Ce3Zn22 (I41/amd): calculated and measured properties

Volume
- calculated, r2SCAN meta-GGA: 16.31 Å³/atom
- experiment: 17.05 Å³/atom (diffraction)